Computed values

Q: What does PET-OMat-S (machine-learned potential) give for ordered InP0.5As0.5 (space group P-4m2, No. 115) (-1% (100) biaxial strain)?
A: The V/N is 27.6 Å^3/atom.

Q: What does rev-vdW-DF2 give for cubic zirconium nitride?
A: The V/N is 12.1 Å^3/atom.
Measurements on it find a volume of 11.99 Å³/atom (diffraction).

Q: What does rigid-ion Morse (force field) give for Ge1 O6 Si2 (space group C2, No. 5) (-0.5% (001) biaxial strain)?
A: The V/N is 13.6 Å^3/atom.

Task: estimate the PBEsol result for Lu4 N3 P1 (space group Pm-3m, No. 221).
Answer: V/N 14.8 Å^3/atom

Q: What does LDA give for Ge1 Pd3 (space group Pm-3m, No. 221)?
A: The V/N is 14.2 Å^3/atom.

Q: What does PBE give for Al1 Bi1 Co2 (space group P2_1, No. 4) (under uniaxial strain of +1% in the [010] direction)?
A: The V/N is 15.2 Å^3/atom.

Q: What does PET-OMat-S (machine-learned potential) give for Hg1 N1 P1 Si1 (space group P3m1, No. 156)?
A: The V/N is 17.7 Å^3/atom.

Q: What does LDA give for Au1 In2 (space group Fm-3m, No. 225)?
A: The V/N is 22.4 Å^3/atom.
Experiment gives Au1 In2 (Fm-3m) a volume of 22.91 Å³/atom (diffraction).

Task: estimate the MACE-MPA-0 (machine-learned potential) result for MgFeO2 (space group P4/mmm).
Answer: V/N 11.2 Å^3/atom

Task: estimate the PET-OMat-S (machine-learned potential) result for Ge1 Ni3 Pd3 Si2 (space group Pm, No. 6) (under uniaxial strain of -1.5% in the [100] direction).
Answer: V/N 13.2 Å^3/atom

Task: estimate the PBEsol result for Ba2LaCu3O7 (space group Pmmm).
Answer: V/N 13.5 Å^3/atom

Task: estimate the MACE-MPA-0+D3(BJ) (machine-learned potential) result for Hf1 S1 Se1 (space group P3m1, No. 156) (-0.5% (0001) biaxial strain).
Answer: V/N 22.6 Å^3/atom

Q: What does MACE-MPA-0 (machine-learned potential) give for tetragonal rutile tin dioxide (+2% (001) biaxial strain)?
A: The V/N is 12.9 Å^3/atom.
In experiments on unstrained SnO2 (P42/mnm), the volume is 11.92 Å³/atom (diffraction).

Task: estimate the rev-vdW-DF2 result for Fe1 O2 Zn1 (space group P4/mmm, No. 123).
Answer: V/N 10.2 Å^3/atom

Q: What does PBEsol give for Co1 Fe2 Pd1 (space group Cmmm, No. 65)?
A: The V/N is 12.1 Å^3/atom.

Task: estimate the MACE-MPA-0+D3(BJ) (machine-learned potential) result for yttrium orthoaluminate (space group R3m, No. 160).
Answer: V/N 12.2 Å^3/atom
In the lab, YAlO3 (P63/mmc) shows a volume of 12.34 Å³/atom (diffraction).